Simulation summary

formula  space group  case  measured  method  remark  result
GaB2P3  Imm2  -  -  DFT (PBEsol)  doubtful  average ε_∞ 10.67; long-wavelength index of refraction (isotropic average) 3.267
RuSrP  P4/nmm, #129  -2.4% biaxial strain parallel to (001), zero out-of-plane strain  -  r2SCAN meta-GGA  without LO-TO splitting  highest phonon wavenumber at q = 0 (without LO–TO splitting) 383 cm-1
ReSnS3Se  P3m1, #156  -  -  rVV10  -  frequency of the lowest Γ-point optical mode (negative values denote imaginary frequencies) 24.53 cm-1
CuMg2Sr  R3m, #160  -  -  r2SCAN meta-GGA  -  formation energy 0.01 eV per atom
HgZn3Ca4As4  P1, #1  -  -  SOGGA11  -  formation energy -0.84 eV per atom
GdSbO4  P2/c, #13  -  -  HSE06 hybrid DFT  -  m_e* 0.43 m₀
K4SeS5  Cm, #8  -  -  PET-MAD-S 1.6 (machine-learned potential)  -  bulk modulus K 19 GPa
Ti2PbSnO6  I4mm, #107  -  -  r2SCAN meta-GGA  doubtful: two programs disagree under PBEsol  orientation-averaged phonon thermal conductivity at 300 K 3.448 W m⁻¹ K⁻¹; in-plane (⊥ c) lattice thermal conductivity at 300 K 4.041 W m⁻¹ K⁻¹; κ_l,avg (300 K, no isotope scattering) 3.458 W m⁻¹ K⁻¹
GaIn5P4As2  P1, #1  -  -  HSE06 hybrid DFT  -  mass per unit volume 4.957 g cm⁻³; average distance from each atom to its closest neighbor 2.503 Å; a-axis lattice constant 5.895 Å; cell length b 5.897 Å; cell parameter along the c axis 9.318 Å; Ga–neighbour distance averaged over the 4 closest atoms 2.424 Å
Na2RbCsSe2  P4mm, #99  -  -  r2SCAN meta-GGA  -  static ε_r 8.2
AuRb3I4  Cmmm, #65  -  -  DFT-LDA  -  computed E_gap 2.15 eV
Hg2SeTe  Pmn2_1, #31  -  -  DFT (PBEsol)  -  atomic volume 31.6 Å^3/atom
D03 Fe3Ge  -  -  Fe3Ge (Pm-3m): ordered moment 2.2 μB (for Fe, magnetization and Mossbauer spectroscopy)  HSE06 hybrid DFT  doubtful: the run may have ended in a false, metastable or unconverged electronic or spin state  D(E) averaged from about 0.2 eV below to about 0.2 eV above E_F 0.755 states/eV per atom; degree of spin polarisation around E_F -72.13 %; maximum local spin moment 3.033 μ_B
Cu2BaGeS4  P3_121, #152  at 2 gigapascals  Cu2BaGeS4 (P31) at ambient pressure: volume 21.65 Å³/atom (diffraction)  r2SCAN meta-GGA  -  atomic volume 21.0 Å^3/atom
WC-type HfS  -  under biaxial strain of +2.4% in the (11-20) plane  unstrained HfS (hexagonal, P-6m2): a = 3.375, c = 3.435 Å  r2SCAN meta-GGA  -  a-axis lattice constant 3.440 Å; cell parameter along the c axis 3.517 Å; mass per unit volume 9.905 g cm⁻³; average distance from each atom to its closest neighbor 2.629 Å; minimum first-shell coordination distance d_min of Hf 2.629 Å; longest Hf bond length in the first coordination shell 2.656 Å
Zr3RhAl3Ge2  P-62m  -  -  r2SCAN meta-GGA  -  atomic volume 17.3 Å^3/atom